According to PET-OMat-S (machine-learned potential), L11 NiCu has a V/N of 11.2 Å3/atom.

At the EAM (force field) level, Co2 Fe3 Ni2 (No. 8) (+4.5% (010) biaxial strain) shows a V/N of 12.0 Å3/atom.

At the SevenNet-l3i5 (machine-learned potential) level, Ge1 Si1 W1 (No. 107) shows a V/N of 14.5 Å3/atom.

At the GGA-PBEsol level, Co1 Ni1 Pt2 (No. 8) (-1% uniaxial deformation along [100]) shows a V/N of 12.9 Å3/atom.

According to PET-OMat-S (machine-learned potential), ordered PtGe$_{0.5}$Si$_{0.5}$ (No. 31) has a V/N of 16.1 Å3/atom.

At the PBE+D3(BJ) level, 2H-WSe$_2$ (No. 194) (pressure: 6 GPa) shows a V/N of 18.3 Å3/atom. As measured, WSe2 (P63/mmc) at ambient pressure has a volume of 20.26 Å³/atom (diffraction).

At the GGA-PBEsol level, rock-salt SnSe (Fm-3m) shows a V/N of 26.2 Å3/atom. In the lab, it shows a volume of 27.27 Å³/atom (diffraction).

At the DFT-LDA level, Cd1 O8 W2 Zn1 (No. 3) (+3% uniaxial deformation along [010]) shows a V/N of 11.5 Å3/atom.